DFT results

Li2CoMnF7 [C2/m]; r2SCAN; net magnetic moment: 0.27 μB/atom
Cs2CuSbF6 [P4/mmm]; PBEsol; lattice constant a: 4.375 Å; lattice constant c: 10.13 Å; density: 4.839 g/cm³; mean distance to the nearest neighbour: 2.330 Å; shortest distance from Cu to its first shell of neighbours: 2.187 Å; longest distance from Cu to its first shell of neighbours: 2.187 Å
potarite (PdHg), +4.5% (001) biaxial strain; r2SCAN; density of states within about 0.2 eV of the Fermi level: 0.406 states/eV per atom; mean Fermi velocity: 8.092 10⁵ m/s; energy relative to the unstrained cell: 12.02 meV/atom; mean in-plane stress, positive in tension: 1.051 GPa
ZrO2 [Pca21], +3% biaxial strain in the (100) plane; HSE06@PBE; calculated smallest direct gap: 5.705 eV; vs experimental value: unstrained ZrO2 (monoclinic, P21/c): smallest direct gap 5.3 eV (electron energy loss spectroscopy)
GaAlO3 [R-3], -3% uniaxial strain along [11-20], other dimensions held; PBE; mean distance to the nearest neighbour: 1.870 Å; shortest distance from Al to its first shell of neighbours: 1.851 Å; longest distance from Al to its first shell of neighbours: 1.968 Å
ordered WS1.2Se0.8 [Cm, monoclinic], -0.8% (001) biaxial strain; HSE06@PBE; calculated smallest direct gap: 1.882 eV
Sc3AlO6 [Cm, monoclinic]; PBEsol; mean electron effective mass: 1.53 m_e
CoPt2Ni [Cm]; PBEsol; volume: 13.0 Å³/atom
Ge3C [P-4m2], -2.4% biaxial strain in the (110) plane; GFN1-xTB (tight binding); density of states within about 0.2 eV of the Fermi level: 0.009 states/eV per atom; energy relative to the unstrained cell: 10.59 meV/atom; mean in-plane stress, positive in tension: -4.066 GPa
Co3GeSnS2 [R-3m], no spin; LDA; density of states within about 0.4 eV of the Fermi level: 0.581 states/eV per atom
Ga4In2N3Sb3 [Cm]; PBEsol (remark: doubtful); density of states within about 0.4 eV of the Fermi level: 0.257 states/eV per atom
Pb3CrO4F [I4/mcm, tetragonal]; PBE+U; formation energy: -1.65 eV/atom
Ba2PbTiO6 [Fm-3m]; PBE; formation energy: -2.41 eV/atom
RbSn2PCl6 [P4/mmm, tetragonal], -1.2% (100) biaxial strain; MACE-MPA-0 (machine-learned potential); energy relative to the unstrained cell: 1.831 meV/atom; mean in-plane stress, positive in tension: -0.768 GPa
Ru2P3 [P63/mmc, hexagonal]; PW91; calculated band gap: 0.00 eV
Zn2Hg2S3Se [Pmm2, orthorhombic], uniaxial strain ε = -1.6% along [100]; PBE; calculated band gap: 0.26 eV